crystal; symmetry; case; experiment; functional; remark; result
dicalcium ferrite; Pmc21, #26; -; -; r²SCAN+U; -; ferromagnetic stabilization energy relative to the lowest competing magnetic order -239 meV per magnetic atom
Mn2LiCsAs2; Pmmn, #59; -; -; r²SCAN+rVV10; -; average volume per atom 23.2 Å³/atom
EuMoO4; I41/a; -; -; r2SCAN; -; "highest magnetic moment on any atom 6.57 μ_B; magnetization 0.98 T; magnitude of the spin polarization at the Fermi level 100 %; ferromagnetic stabilization energy relative to the lowest competing magnetic order 15 meV per magnetic atom"
ZrThBa2O6; Fm-3m, #225; -; -; HSE06; -; total magnetic moment per atom 0.00 μ_B/atom
Zr2Ca2SrO7; Cmc21, #36; compare: mixture; -; LDA; -; band gap calculated within the local density approximation 3.87 eV
TlSr2CoO5; P4/mmm; -; -; r2SCAN; the magnetic order is undecided; total magnetic moment per atom 0.33 μ_B/atom
Cu2Li5C12; P-3m1, #164; -; -; PBE; -; heat of formation 0.03 eV atom⁻¹
Mn4LiAs3; I-4m2, #119; -; -; r2SCAN; -; total magnetic moment per atom 0.00 μ_B/atom
3R-silver chromite; -; -; density = 6.85 g/cm³; r²SCAN+U; -; ρ 6.62 g/cm3
FeVB2; Imma, #74; -; -; r2SCAN; -; "highest magnetic moment on any atom 1.92 μ_B; magnetization 0.68 T; magnitude of the spin polarization at the Fermi level 6 %; ferromagnetic stabilization energy relative to the lowest competing magnetic order 8 meV per magnetic atom"
Ca3P3N7; P2/c, #13; -; -; G0W0@r²SCAN, before the exciton; -; theoretical G₀W₀ quasiparticle gap (excitonic effects neglected) 5.46 eV
CuCa2O2Br2; I4/mmm, #139; -; -; r²SCAN+rVV10; -; "theoretical minimum vertical gap of the isolated monolayer minus its band gap 0.53 eV; ionisation energy of a free-standing layer 5.90 eV; vacuum level offset ΔE_vac between the two sides of an isolated layer 0.00 eV; theoretical band gap shift of the free-standing single layer relative to the bulk 0.00 eV; net magnetic moment per unit area of a freestanding monolayer 0 μB per nm²"
Mn7ThO12; Im-3; -; -; PBEsol, harmonic; -; "lowest non-acoustic phonon frequency at Γ using the PBEsol functional (negative values denote imaginary modes) 86 cm⁻¹; highest Γ-point phonon frequency without LO-TO splitting (PBEsol) 555 cm⁻¹; lowest phonon frequency at cell-doubling q-points (PBEsol, negative if imaginary) 55 cm⁻¹; largest imaginary phonon frequency from PBEsol (shown as negative, 0 if none) 0 cm⁻¹; maximum phonon frequency (PBEsol) 555 cm⁻¹; average phonon frequency (PBEsol) 324 cm⁻¹"
Au3CsSe2; P-3m1, #164; -; volume = 29.64 Å³/atom (diffraction); r2SCAN; -; average volume per atom 31.5 Å³/atom
chalcopyrite copper aluminum ditelluride; -; -; -; HSE06 with spin-orbit coupling; -; "ΔE_g (smallest vertical gap minus band gap, HSE06 with SOC) 0.00 eV; HSE06 band gap reduction due to spin-orbit coupling 0.22 eV"
V2Cs6Br5F7; P4/mmm, #123; bands: r2scan; -; r2SCAN; -; "bandwidth W of the frontier d manifold 1.22 eV; largest hopping integral in the frontier d bands 0.193 eV; energy spread of the frontier d-orbital levels 0.17 eV"
SnBi2O2F4; Cmcm, #63; -; -; PBE; -; theoretical bandgap energy 2.88 eV
beta-lithium nitride; -; temperature: 300, doping: 21; -; scattering in proportion to the density of states in r²SCAN; -; p-type Seebeck coefficient S (p = 10²¹ cm⁻³, T = 300 K, τ⁻¹ ∝ DOS) 68 μV/K
CaPtSi3; I4mm; -; -; r2SCAN; -; average volume per atom 17.6 Å³/atom
Co2MnVAs2; I-42d, #122; -; -; r2SCAN; -; heat of formation -0.38 eV atom⁻¹
MnCoSn; P63/mmc; -; -; PBE; -; heat of formation 0.06 eV atom⁻¹
TiPO3F3; P-1, #2; -; -; a learned potential, harmonic, on a structure that the potential relaxed and DFT didn't; -; "MLIP-predicted lowest ω_opt(Γ) (< 0 if imaginary) 12 cm⁻¹; maximum phonon frequency at Γ from a machine-learned interatomic potential (no NAC) 1251 cm⁻¹; lowest vibrational wavenumber among modes that double the unit cell (machine-learned force field, negative when imaginary) 5 cm⁻¹; frequency of the most unstable phonon mode with a machine-learned interatomic potential (negative, or 0 if all modes are stable) 0 cm⁻¹; highest phonon frequency from a machine-learned interatomic potential 1359 cm⁻¹; first moment of the normalised phonon DOS from a machine-learned potential 451 cm⁻¹"
CuNa2P; Cmcm, #63; -; -; r²SCAN's bands and phonons, by Fröhlich's formula; -; larger of the electron and hole Fröhlich coupling constants, using r2SCAN phonons 0.90
orthorhombic copper germanium selenide; -; -; density = 5.57 g/cm³; r²SCAN+rVV10; -; "ρ 5.69 g/cm3; cohesive energy (E_coh) 3.69 eV atom⁻¹; total density of states (TDOS) at E_F 0.11 per eV per atom"
Ni-lizardite (nickel silicate hydroxide); -; -; -; r²SCAN+U+rVV10; -; theoretical lowest direct bandgap 3.31 eV
Be11Ni2Ti5; R-3m, #166; -; -; r2SCAN; -; "ρ 3.93 g/cm3; cohesive energy (E_coh) 4.42 eV atom⁻¹; total density of states (TDOS) at E_F 0.67 per eV per atom"
TlAgNa2; Cmcm, #63; -; -; r2SCAN; -; average volume per atom 25.6 Å³/atom
CoSeO3·H2O; P-1, #2; double counting: following, kelvin: 600; -; PBEsol+DMFT at 600 K; -; "DMFT magnetic-ion character of the band-edge states (lesser of the two edge values, 0 if there is no gap or a broad band defines it) 34 %; site-averaged persistent magnetic moment μ_Co in DMFT 2.9 μ_B"
Tc3VO8Cl4; Pm, #6; -; -; r²SCAN+rVV10; -; "highest magnetic moment on any atom 1.27 μ_B; magnetization 0.00 T; magnitude of the spin polarization at the Fermi level 11 %; ferromagnetic stabilization energy relative to the lowest competing magnetic order -66.6 meV per magnetic atom"
Cs2CaTe2; Ibam; -; -; r2SCAN; -; electronic contribution to the dielectric constant from r2SCAN 3.62
SiNF; P3m1; -; -; r²SCAN+rVV10; -; heat of formation -2.11 eV atom⁻¹
Mn5LuTe8; P3m1, #156; -; -; r²SCAN+rVV10; -; average volume per atom 26.7 Å³/atom